DFT results

According to HSE12s, tetragonal ordered Au3In0.5Al0.5 (P4/mmm) has a calculated bandgap energy of 0.00 eV.
At the HSEsol level, ThCr2Si2-type BaPd2As2 (I4/mmm) (at 3 GPa) shows a calculated bandgap energy of 0.00 eV. In experiments on BaPd2As2 (I4/mmm) at ambient pressure, the band gap is 0 eV (a metal, no gap).
At the HSE06+D3(BJ) level, trigonal Al1 Ga3 S1 Se3 (P3m1) (at 4.5 GPa) shows a calculated bandgap energy of 1.43 eV.
At the PBEsol level, CrRh2Pb (I4/mmm) (-1% biaxial strain in the (001) plane) shows a calculated bandgap energy of 0.00 eV.
At the HSE06+D3 level, orthorhombic C2 Cu1 N3 (Cmcm) (-2% uniaxial strain along [001]) shows a calculated bandgap energy of 3.97 eV.
At the evGW0@r²SCAN level, monoclinic C5 Fe1 O5 (C2/c) shows a calculated bandgap energy of 6.78 eV.
According to PBEsol, monoclinic Ag3 Ba3 Ca1 Pd3 Sr2 (C2) (+2% biaxial strain in the (100) plane) has a calculated bandgap energy of 0.00 eV.
At the LDA level, C6H11NO5 (P1) (at 4 GPa) shows a calculated bandgap energy of 4.41 eV.
At the r²SCAN+rVV10 level, CoCu6Al7 (P2/m) shows a calculated bandgap energy of 0.00 eV.
At the MN12-SX level, HgGeH6 (Fm-3m) shows a calculated bandgap energy of 0.00 eV.
According to PBEsol, orthorhombic Lu2 Ni2 Zn1 (Immm) (-1.5% uniaxial strain along [100]) has a calculated bandgap energy of 0.00 eV.
According to PBEsol+D3, trigonal As2 Ga2 P1 Sb1 (P3m1) has a calculated bandgap energy of 0.00 eV.
According to r²SCANh, tetragonal Cu1 Ga1 Hg2 Te4 (I-4) has a calculated bandgap energy of 0.58 eV.
At the HSE06 level, ScNiZnAl (F-43m) shows a calculated bandgap energy of 0.00 eV.
At the HSE06 level, rhombohedral Ca4 Se5 Zn1 (R-3m) shows a calculated bandgap energy of 2.93 eV.
According to HSE06, trigonal Ag1 Bi2 Hg1 Sr2 (P3m1) (-1.5% biaxial strain in the (0001) plane) has a calculated bandgap energy of 0.00 eV.